First-principles data

orthorhombic ZrSi3O8 [Fmm2, no. 42] (-1% uniaxial strain along [001]) was studied in HSE06@PBE, where its theoretical E_g^dir equals 6.572 eV.

trigonal Mo3HfN4 [P-3m1, no. 164] (-3% biaxial strain in the (0001) plane) was studied in r2SCAN, where its (0001) out-of-plane strain equals 1.766 %.

monoclinic Bi3Li2NaS6 [C2/m, no. 12] (+3% biaxial strain in the (010) plane, other dimensions held) was studied in PBE, where its frequency of the lowest Γ-point optical mode (negative values denote imaginary frequencies) equals -106.3 cm-1, its mean electronic dielectric constant ε_∞ equals 8.784 and its directionally averaged long-wavelength refractive index equals 2.964.

Within PET-MAD-S 1.6 (machine-learned potential), BaCu2S2 [I4/mmm] (+2% uniaxial strain along [100], other dimensions held) (remark: without LO-TO splitting) is found to have a highest phonon wavenumber at q = 0 (without LO–TO splitting) of 287 cm-1.

Within r2SCAN, triclinic MnNa3KO4 [P-1, no. 2] is found to have a net magnetization of 0.33 μB/atom.

Within MACE-MPA-0 (machine-learned potential), monoclinic Sn2Mg2GeO8 [C2/m, no. 12] is found to have a frequency of the lowest Γ-point optical mode (negative values denote imaginary frequencies) of 71.88 cm-1.

trigonal Al2NP [P-3m1, no. 164] was studied in rVV10, where its formation energy from the elements equals -0.25 eV atom⁻¹.

Within WC, monoclinic NiCoFe2 [Cm, no. 8] is found to have a net magnetization of 1.84 μB/atom.

Al2TeSe [R3m] (+2.25% shear strain between [11-20] and [0001]) was studied in LDA, where its strain energy E_s equals 0.381 meV/atom and its τ equals 0.202 GPa.

When C (Fd-3m) is measured, the band gap is 5.33 eV (diamond). Within GW (G0W0 from PBEsol), C [Fd-3m] is found to have a theoretical bandgap energy of 5.52 eV.

Within PBE, cubic InB3N4 [P-43m, no. 215] (remark: doubtful) is found to have a directional harmonic mean hole mass ⟨1/m_h*⟩⁻¹ of 0.968 m₀.

A sheet of GeTe (-1% biaxial strain in its plane) was studied in PBEsol (remark: without LO-TO splitting), where its highest phonon wavenumber at q = 0 (without LO–TO splitting) equals 194 cm-1.

Within PBE, Sc2GaN3 [Immm] (remark: without LO-TO splitting) is found to have a highest phonon wavenumber at q = 0 (without LO–TO splitting) of 578 cm-1.

In experiments on unstrained VTaO5 (Pnma), the volume is 16.19 Å³/atom (diffraction). Within PBE, monoclinic VTaO5 [C2/m, no. 12] (-1% biaxial strain in the (001) plane) is found to have a volume of 16.3 Å³/atom.

La2FeAlO6 [R-3] was studied in PBEsol, where its maximum local spin moment equals 3.919 μB.

orthorhombic Ag5Pd5EuK [Cmm2, no. 35] was studied in revPBE+U, where its maximum local spin moment equals 6.930 μB.